PET-OMAD-S (machine-learned potential) run on AuCu3-type YSn3 (111) surface, 10.7 Å slab finished: surface energy per unit area = 0.47 J/m²
DFT-PBEsol run on θ-Al2O3 (C2/m), Zr substituting for Al (4-fold site), 1 in 12 finished: net spin magnetic moment per cell = 1 Bohr magnetons, largest local magnetic moment (spin contribution) = 0.257 Bohr magnetons
SevenNet-0 (machine-learned potential) run on LaCl3 (P-3), Se substituting for Cl, 1 in 18 finished: substitutional energy = 2.39 eV
PET-MAD-S 1.6 (machine-learned potential) run on CuAl2-type Ta2Ni (101) surface, 7.5 Å slab finished: surface energy per unit area = 3.00 J/m²
DFT-PBEsol run on cubic TaFe intermetallic (Pm-3m) finished: DOS within ~0.4 eV of EF = 0.822 states/eV per atom, spin polarisation of the electronic states near the Fermi level = 56.93 %, largest local magnetic moment (spin contribution) = 1.081 Bohr magnetons, enthalpy of mixing ΔH_mix with respect to pure Im-3m tantalum and Im-3m iron = -183.8 meV per atom
DFT-r2SCAN run on rhombohedral magnesium silicon nitride (R3m) finished: calculated direct gap Eg,dir = 1.917 eV [lab value: MgSiN2 (Pna21): smallest direct gap = 6.35 eV (film, optical transmittance)]
DFT-PBEsol run on Ti3Mo3C4Si2 (P3m1), Hf substituting for Mo (site 2 of 3), 11.1% Hf finished: DOS within ~0.4 eV of EF = 0.467 states/eV per atom
DFT (LDA) run on trigonal CSi2 (11-20) surface (P3m1), 8.0 Å slab (remark: doubtful: it includes the strain energy of another functional's geometry) finished: surface energy per unit area = 1.67 J/m²
PET-OMat-S+D3(BJ) (machine-learned potential) run on cubic ordered Al0.75In0.25N (P-43m) finished: G_VRH = 99.10 GPa, Young's modulus E in the Hill approximation = 251.4 GPa, mixing energy relative to AlN and InN in the F-43m structure = 57.07 meV per atom, Hill-averaged Poisson ratio = 0.269, HV (empirical estimate) = 14.96 GPa, aggregate compressional wave velocity VP = 8.338 km s⁻¹
PET-MAD-S 1.6 (machine-learned potential) run on Ta2V (I4/mmm) finished: E_f = -0.02 eV atom⁻¹
DFT-PBE run on tetragonal WGeSi (110) surface (I4mm), 9.2 Å slab (remark: doubtful: it includes the strain energy of another functional's geometry) finished: surface energy per unit area = 1.91 J/m²
PBE+D3(BJ) run on HfSeTe (P3m1), As substituting for Se, 1 in 9 finished: DOS within ~0.4 eV of EF = 0.215 states/eV per atom
HSEsol run on zinc-blende aluminium phosphide (110) surface (F-43m), 3.9 Å slab finished: electron affinity = 3.55 eV
DFT-PBEsol run on trigonal Al4B2As3Sb3 (P3m1), V_{As}⁰ (next to 1 Al and 3 B), calculated in a cell of 36 atoms (remark: doubtful) finished: net spin magnetic moment per cell = 0.325 Bohr magnetons, largest local magnetic moment (spin contribution) = 0.040 Bohr magnetons
MACE-MPA-0 (machine-learned potential) run on tetragonal KLaTi2O6 (potassium lanthanum titanium oxide) (I-42m), (100) surface plane, 10.9 Å slab finished: surface energy per unit area = 0.71 J/m²
DFT-PBEsol run on orthorhombic titanium monosilicide (100) surface (Cmmm), 10.8 Å slab (remark: doubtful) finished: DOS within ~0.2 eV of EF = 0.641 states/eV per atom